[HSE06] BiIO6 (R3, No. 146): theoretical minimum direct band gap = 2.51 eV
[HSE06] YVO4 (I41/amd): theoretical minimum direct band gap = 4.49 eV [experiment: band gap 3.8 eV (zircon, single crystal, optical absorption and reflectance)]